First-principles data

Within vdW-DF-cx, a (100) slab of BaCuGaP₂ (space group I4̄m2, No. 119) (7.9-Å-thick slab) is found to have an EA of 3.51 eV.
Within HSE06@PBE, the (010) surface of GeSi3O8 (space group Cmmm) (9.1 Å film) is found to have an EA of 4.90 eV.
Within WC, a (0001) slab of HfC (space group P6₃/mmc, No. 194) (7.0-Å-thick slab) is found to have an EA of 3.34 eV.
A (010) slab of GeSi₂N₄ (space group P2₁/m, No. 11) (6.0-Å-thick slab) was studied in GGA-PBE, where its EA equals 4.48 eV.
Within LAK, a film, in (001) orientation, of SrTe (ca. 13 Å thick, outermost strontium exchanged for barium) is found to have an EA of 2.17 eV.
A (112̄0) slab of MgZnSe₂ (space group P3m1, No. 156) (8.3-Å-thick slab) was studied in GGA-PBE, where its EA equals 3.69 eV.
The (010) surface of TaNbO5 (space group P21/m) (7.7 Å film) was studied in HSE06@PBE, where its EA equals 3.35 eV.
Within r²SCAN, a (112̄0) slab of InGaZnO₄ (space group R3m, No. 160) (6.6-Å-thick slab) is found to have an EA of 4.40 eV.
A two-dimensional crystal of W₃S₅Te (space group Cm, No. 8) (number of layers: 2) was studied in revPBE (remark: doubtful), where its EA equals 3.15 eV.
Within PBE+D3, a (001) slab of GeSiO₄ (space group P4̄2₁m, No. 113) (11.2-Å-thick slab) is found to have an EA of 5.44 eV.
The (110) surface of SnGeSSe (space group Pmc21) (8.8 Å film) was studied in GGA-PBEsol, where its EA equals 4.00 eV.
Within MS2, the (010) surface of InGa3P4 (space group Cm) (9.8 Å film) is found to have an EA of 4.33 eV.
A two-dimensional crystal of InGaSeTe (space group P3m1, No. 156) (number of layers: 4) was studied in LDA (remark: doubtful), where its EA equals 4.44 eV.
A two-dimensional crystal of TiAsI (space group P3m1, No. 156) (1-layer slab) was studied in LDA (remark: doubtful), where its EA equals 4.78 eV.
A two-dimensional crystal of PbSnO₂ (space group P4/nmm, No. 129) (1-layer slab) was studied in LDA (remark: doubtful), where its EA equals 1.90 eV.
Within RPBE+D3(BJ), a sheet of Sb2S3 (space group C2/m) (2 layers) is found to have an EA of 4.65 eV.
Within GGA-PBE, a (100) slab of ZrGeO₄ (space group Cmmm, No. 65) (9.8-Å-thick slab) is found to have an EA of 6.86 eV.
Within GGA-PBE, a (0001) slab of geikielite (MgTiO₃) (space group R3̄, No. 148) (18.5-Å-thick slab) is found to have an EA of 2.31 eV.
A (100) slab of Cs₂PdI₆ (space group I4/mmm, No. 139) (9.2-Å-thick slab) was studied in r²SCAN, where its EA equals 5.05 eV.
A (100) slab of α-cristobalite SiO₂ (5.1-Å-thick slab) was studied in LDA, where its EA equals 3.42 eV. When SiO2 (amorphous) is measured, the electron affinity is 0.9 eV (298 K).
Within LDA, a sheet of epsilon-InSe (space group P-6m2) (2 layers) is found to have an EA of 4.94 eV. Experiment gives InSe (layered, R3m) an electron affinity of 4.45 eV (few layers).
A (112̄0) slab of InGaAs₂ (space group P3m1, No. 156) (8.4-Å-thick slab) was studied in HSE03, where its EA equals 3.81 eV.
Within LDA, a (111) slab of antifluorite Li₂Se (space group Fm3̄m, No. 225) (17.2-Å-thick slab) is found to have an EA of 1.73 eV.
Within GGA-PBE, a (110) slab of thortveitite-type Cd₂V₂O₇ (16.3-Å-thick slab) is found to have an EA of 4.57 eV.
Within HSE06@PBE, a two-dimensional crystal of MoSSe (space group Pnma, No. 62) (number of layers: 3) is found to have an EA of 3.72 eV.
A sheet of MoS2 was studied in GGA-PBE, where its EA equals 4.25 eV.
A (0001) slab of quartz-type GeO₂ (7.6-Å-thick slab) was studied in optB88-vdW, where its EA equals 5.86 eV.
Within PBE0@PBE, a (112̄0) slab of hexagonal CdSe (8.6-Å-thick slab) is found to have an EA of 3.72 eV. Experiment gives CdSe (wurtzite, P63mc) an electron affinity of 4.95 eV (300 K).
The (111) surface of diamond cubic Si (space group Fd-3m) (12.6 Å film, hydrogen-capped) was studied in HSE06, where its EA equals 3.53 eV.
A two-dimensional crystal of WSeTe was studied in PBE0@PBE (remark: doubtful), where its EA equals 3.17 eV.
Within RPBE, a (110) slab of InN (space group F4̄3m, No. 216) (3.6-Å-thick slab) is found to have an EA of 4.12 eV. Experimentally, InN (P63mc) has an electron affinity of 5.8 eV (approximate value).
A two-dimensional crystal of GeAsSe (space group Pnna, No. 52) (1-layer slab) was studied in r2SCAN+D3(BJ), where its EA equals 3.66 eV.